Computed values

tetragonal SrZrO3, [001] axis strained uniaxially by +1.6% by DFT (PBE) → E_strain 2.920 meV per atom, σ_uniaxial (tensile > 0) 4.193 GPa
A-type Y2O3 (P-3m1, #164), under biaxial strain of +2% in the (10-10) plane, other dimensions fixed by DFT (PBEsol) → ⟨dNN⟩ 2.276 Å, shortest bond length from O to its first coordination sphere 2.206 Å, largest O–ligand distance in the first coordination shell 2.602 Å
FeAsS (P21/c) by DFT (PBEsol) → a 5.655 Å, unit cell dimension b 5.587 Å, c 5.678 Å, ρ 6.509 g cm⁻³, ⟨dNN⟩ 2.222 Å, cell angle beta (conventional cell) 112.2 deg; vs experimental value: a = 5.761, b = 5.684, c = 5.767 Å (single crystal, 298 K, single-crystal X-ray diffraction, on the paper's own axes), density 6.162 g/cm³ (arsenopyrite, X-ray density)
ScTaO4 (Cmc21) by DFT (PBEsol) (remark: doubtful) → CBM effective mass 2.02 m_0